Calculations on Cd3SeTe2 in I-4m2, No. 119 with PET-MAD-S 1.6+D3(BJ) (machine-learned potential) yield a mean phonon thermal conductivity κph at a temperature of 300 K of 3.632 W/m·K, a κph(300 K) perpendicular to the c axis of 3.926 W/m·K and a Tr(κL)/3 at 300 K with zero isotopic mass variance of 3.676 W/m·K.
With r2SCAN meta-GGA, we obtain for tetragonal silver indium selenide (remark: doubtful) a mean phonon thermal conductivity κph at a temperature of 300 K of 0.980 W/m·K, a κph(300 K) perpendicular to the c axis of 0.993 W/m·K and a Tr(κL)/3 at 300 K with zero isotopic mass variance of 0.983 W/m·K. As measured, it has a thermal conductivity of 0.99 W/(m K) (polycrystal, 300 K) and a thermal conductivity of 3 W/(m K) (298 K).
Calculations on alpha-gallium oxide in R-3c, No. 167 with PET-OMAD-S (machine-learned potential) yield a mean phonon thermal conductivity κph at a temperature of 300 K of 13.94 W/m·K, a κph(300 K) perpendicular to the c axis of 12.97 W/m·K, a phonon thermal conductivity along the c-axis at 300 K of 15.90 W/m·K and a Tr(κL)/3 at 300 K with zero isotopic mass variance of 14.06 W/m·K. As measured, Ga2O3 (β, C2/m) has a thermal conductivity of 21 W/(m K).
Calculations on chalcopyrite copper aluminum disulfide in I-42d, No. 122 (at 2 gigapascals) with PET-MAD-S 1.6 (machine-learned potential) yield a mean phonon thermal conductivity κph at a temperature of 300 K of 5.785 W/m·K, a κph(300 K) perpendicular to the c axis of 5.801 W/m·K, a phonon thermal conductivity along the c-axis at 300 K of 5.753 W/m·K and a Tr(κL)/3 at 300 K with zero isotopic mass variance of 5.809 W/m·K.
Calculations on Al2GaN3 in Imm2, No. 44 with PET-MAD-S 1.6+D3(BJ) (machine-learned potential) yield a mean phonon thermal conductivity κph at a temperature of 300 K of 112.9 W/m·K and a Tr(κL)/3 at 300 K with zero isotopic mass variance of 118.9 W/m·K.
Calculations on rhombohedral lanthanum aluminate (+0.8% (10-10) biaxial strain) with PET-MAD-S 1.6 (machine-learned potential) yield a mean phonon thermal conductivity κph at a temperature of 300 K of 9.031 W/m·K, a κph(300 K) perpendicular to the c axis of 8.611 W/m·K, a phonon thermal conductivity along the c-axis at 300 K of 9.871 W/m·K and a Tr(κL)/3 at 300 K with zero isotopic mass variance of 9.039 W/m·K. As measured, unstrained LaAlO3 (R-3c) has a thermal conductivity of 11.5 W/(m K) (295 K, dc heated bar) and a thermal conductivity of 9 W/(m K) (295 K).
Calculations on Si (silicon) in Ia-3, No. 206 (at 1.5 gigapascals) with r2SCAN meta-GGA (remark: doubtful: two programs disagree under PBEsol; metallic, and in good metals electrons carry most of the heat; the lattice part leaves out scattering by electrons, so may be too high) yield a mean phonon thermal conductivity κph at a temperature of 300 K of 33.55 W/m·K and a Tr(κL)/3 at 300 K with zero isotopic mass variance of 34.63 W/m·K. Experiment gives Si (Ia-3) at ambient pressure a thermal conductivity of 20 W/(m K) (polycrystal, 300 K, measured total).
Calculations on ordered Cd0.2Hg0.2Zn0.6Se in R3m, No. 160 with r2SCAN meta-GGA (remark: doubtful) yield a mean phonon thermal conductivity κph at a temperature of 300 K of 1.918 W/m·K and a Tr(κL)/3 at 300 K with zero isotopic mass variance of 1.966 W/m·K.